1. cubic Li11Co2 (I-43m): SevenNet-l3i5 (machine-learned potential) (remark: not the ground state) bulk modulus 23 GPa
2. trigonal AlGaYN3 (P3m1): PET-MAD-S 1.6+D3(BJ) (machine-learned potential) bulk modulus 216 GPa
3. tetragonal LiCu2Ni (P4/mmm): DFT-LDA bulk modulus 142 GPa
4. cubic AlMn3Ir4 (Im-3m): MACE-MPA-0 (machine-learned potential) bulk modulus 251 GPa
5. hexagonal ordered Cr2Ga0.5In0.5C (P-6m2): PET-OMat-S (machine-learned potential) bulk modulus 140 GPa
6. rhombohedral AlPd (R-3m): SevenNet-0 (machine-learned potential) bulk modulus 159 GPa
7. monoclinic PtHfS4 (P2/m): rev-vdW-DF2 bulk modulus 41 GPa
8. monoclinic NbScCa4Se8 (C2/m): PET-MAD-S 1.6 (machine-learned potential) bulk modulus 49 GPa
9. fcc copper: r²SCAN+rVV10 bulk modulus 172 GPa; vs lab value: bulk modulus = 137.1 GPa (300 K, ultrasonic pulse-echo)
10. L12 InAg3: optB88-vdW bulk modulus 83 GPa
11. orthorhombic ordered AlP0.5As0.25Sb0.25 (Amm2): PET-OMat-S (machine-learned potential) bulk modulus 67 GPa
12. Cu2InGaO4 (C2/m): MACE-MPA-0 (machine-learned potential) bulk modulus 126 GPa
13. BaTaO3 (Pm-3m): MACE-MPA-0 (machine-learned potential) bulk modulus 162 GPa
14. orthorhombic PtSi (Pnma): DFT (PBEsol) bulk modulus 196 GPa
15. orthorhombic WTiO5 (Pmn21): MACE-MPA-0 (machine-learned potential) bulk modulus 146 GPa
16. orthorhombic ordered Sn0.5Si0.5O2 (C2221): SevenNet-l3i5+D3(BJ) (machine-learned potential) bulk modulus 15 GPa
17. cubic Sn3SrTe4 (Pm-3m): SevenNet-0 (machine-learned potential) bulk modulus 38 GPa
18. YSc2In2N5 (R3m): PET-MAD-S 1.6 (machine-learned potential) bulk modulus 181 GPa
19. chalcopyrite zinc germanium arsenide (I-42d): DFT (PBE) bulk modulus 59 GPa
20. tetragonal ordered EuS0.5Te0.5 (P4/mmm): DFT (PBE) bulk modulus 40 GPa
21. GaAlP2 (P-4m2): GFN1-xTB (tight binding) bulk modulus 70 GPa
22. hexagonal CdPd (P-6m2), using the AgCd cell parameters: revPBE bulk modulus 53 GPa
23. orthorhombic NbTiGe4 (F222): PET-MAD-S 1.6 (machine-learned potential) bulk modulus 122 GPa
24. Nb2Mo2Se7Te (P3m1): PBE+D3(BJ) bulk modulus 53 GPa